With SevenNet-0 (machine-learned potential), we obtain for rhombohedral CuGaTi$_2$O$_6$ (space group R3, no. 146) (remark: without LO-TO splitting) a top zone-centre optical mode of 645 cm-1. With EAM (force field), we obtain for CoCu (space group P-6m2) (remark: without LO-TO splitting) a top zone-centre optical mode of 294 cm-1. Calculations on CuPt-type InGaP$_2$ (-1.5% isotropic strain within the (0001) plane) with GFN1-xTB (tight binding) (remark: without LO-TO splitting) yield a top zone-centre optical mode of 351 cm-1. In experiments on unstrained InGaP2 (alloy, F-43m), the highest zone-centre phonon is 372 cm⁻¹ (infrared transmission). Calculations on a freestanding sheet of S$_4$VW (strained +0.8% along both in-plane axes) with r²SCAN (remark: without LO-TO splitting) yield a top zone-centre optical mode of 417 cm-1. With MACE-MPA-0 (machine-learned potential), we obtain for wurtzite AlP (space group P63mc) (remark: without LO-TO splitting) a top zone-centre optical mode of 397 cm-1. With PET-OMat-S (machine-learned potential), we obtain for hexagonal WZrN$_2$ (space group P6$_3$/mmc, no. 194) (remark: without LO-TO splitting) a top zone-centre optical mode of 569 cm-1. With PBE, we obtain for monoclinic GeCSi$_{10}$ (space group Cm, no. 8) (remark: without LO-TO splitting) a top zone-centre optical mode of 664 cm-1. Calculations on tetragonal YSc$_2$N$_3$ (space group I4/mmm, no. 139) with PET-OMat-S (machine-learned potential) (remark: without LO-TO splitting) yield a top zone-centre optical mode of 572 cm-1. Calculations on half-Heusler YNiBi (space group F$\bar{4}$3m, no. 216) (ε$_{biax}$ = +3% in the (001) plane, all other strains zero) with r²SCAN+rVV10 (remark: without LO-TO splitting) yield a top zone-centre optical mode of 173 cm-1. Calculations on trigonal Hg$_2$STe (space group P3m1, no. 156) with revPBE+U (remark: without LO-TO splitting) yield a top zone-centre optical mode of 210 cm-1. Calculations on NiAs-type MoN (space group P63/mmc) (+0.5% uniaxial strain along [0001]) with MACE-MPA-0 (machine-learned potential) (remark: without LO-TO splitting) yield a top zone-centre optical mode of 373 cm-1. With MACE-MPA-0 (machine-learned potential), we obtain for tetragonal Pb$_5$OS$_4$ (space group I4/mmm, no. 139) (remark: without LO-TO splitting) a top zone-centre optical mode of 285 cm-1. Calculations on hexagonal SiGe (space group P$\bar{6}$m2, no. 187) (-1.5% isotropic strain within the (10$\bar{1}$0) plane) with GFN1-xTB (tight binding) (remark: without LO-TO splitting) yield a top zone-centre optical mode of 401 cm-1. Measurements on Si0.5Ge0.5 (diamond-type random alloy, Fd-3m) find a highest zone-centre phonon of 490 cm⁻¹ (film, 300 K, Raman scattering). With PBEsol, we obtain for rhombohedral KLiTa$_2$O$_6$ (space group R3, no. 146) (+0.75% isotropic strain within the (0001) plane) (remark: without LO-TO splitting) a top zone-centre optical mode of 936 cm-1. Calculations on hexagonal Pt$_2$Ga (space group P$\bar{6}$2m, no. 189) with LDA (remark: without LO-TO splitting) yield a top zone-centre optical mode of 220 cm-1. Calculations on cubic BaPbNb$_2$O$_6$ (space group Fm$\bar{3}$m, no. 225) with PBEsol (remark: without LO-TO splitting) yield a top zone-centre optical mode of 718 cm-1.